VO3 in P6322, No. 182 | LDA+U (remark: doubtful) | average volume per atom 11.1 Å3/atom
Zn2Cd4SeTe5 in P3m1, No. 156, (0001) biaxial strain, ε = +3% | PBEsol | min. optical phonon freq. at Γ (imag. as negative) 20.90 cm-1
15R-SiC, +0.8% uniaxial deformation along [11-20] | HSE06 | lattice constant a 3.076 Å | length of lattice vector c 37.68 Å | crystallographic density D_x 3.220 g/cc | mean nearest-neighbor separation 1.882 Å | shortest C nearest-neighbour distance 1.881 Å | maximum first-shell bond length around carbon 1.891 Å [experiment: unstrained SiC (15-layer polytype, R3m): a = 3.08, c = 37.7 Å; unstrained SiC (15R, R3m): density = 3.21 g/cm³]
WTiRu2C4 in Pmm2 | r²SCAN | computed band gap 0.00 eV
Cd3ZnSe4 in R3m, at 1 GPa | PET-OMat-S+D3(BJ) (machine-learned potential) (remark: without LO-TO splitting) | top zone-centre optical mode 227 cm-1
TiZr4 in R-3m, No. 166 | r²SCAN | crystallographic density D_x 6.288 g/cc | mean nearest-neighbor separation 3.015 Å | lattice constant a 4.966 Å | length of lattice vector c 15.31 Å | average distance from the Zr site to its 8 nearest neighbors 3.057 Å
C in Fd-3m, +2.4% biaxial strain in the (110) plane, other dimensions held | SCC-DFTB (tight binding) | energy relative to the unstrained structure 27.33 meV/atom | mean in-plane normal stress in the tension-positive convention 30.24 GPa
LaOsSi3 in Fmm2 | r2SCAN+SOC | average DOS within approximately ±0.4 eV of the Fermi level 0.356 states/eV per atom
BaTa2S6 in P-31m | LDA | min. optical phonon freq. at Γ (imag. as negative) -55.79 cm-1
SrMg2N2 in P-3m1 | PET-OMAD-S+D3(BJ) (machine-learned potential) | lattice thermal conductivity at 300 K, averaged over x, y and z 12.80 W/m·K | lattice contribution to the thermal conductivity normal to the c axis at 300 K 14.51 W/m·K | κ_ph ∥ c at 300 K 9.393 W/m·K | average lattice thermal conductivity of the isotopically pure crystal at 300 K 13.05 W/m·K
BaSiTeO6 in P-6c2, No. 188 | r²SCAN | computed direct band gap 4.406 eV
Ta2W3Ge in R-3m, No. 166 | WC | computed band gap 0.00 eV
WMo2S5Te in P3m1, No. 156, (0001) biaxial strain, ε = -0.5% | rVV10 (remark: doubtful: the gap is so narrow that the bands may be crossed or inverted) | computed band gap 0.03 eV
NaTlI2 in R3m, No. 160 | PBEsol | K_0 17 GPa
Sc4In3N7 in Immm, No. 71 | PBEsol | computed direct band gap 1.379 eV
NbPt in P4/mmm | MACE-MPA-0 (machine-learned potential) | min. optical phonon freq. at Γ (imag. as negative) 124.6 cm-1